Computed values

| Compound | Space group | System | Method | Calculated lowest direct bandgap [eV] | experiment |
|---|---|---|---|---|---|
| Ta2O5 | Cmmm | - | MVS | 3.626 | Ta2O5 (Amm2): band gap = 4.0 eV (powder, diffuse reflectance) |
| wurtzite CdSe | - | at 1 GPa | HSE06 hybrid DFT | 1.609 | CdSe (P63mc) at ambient pressure: band gap = 1.74 eV (300 K) |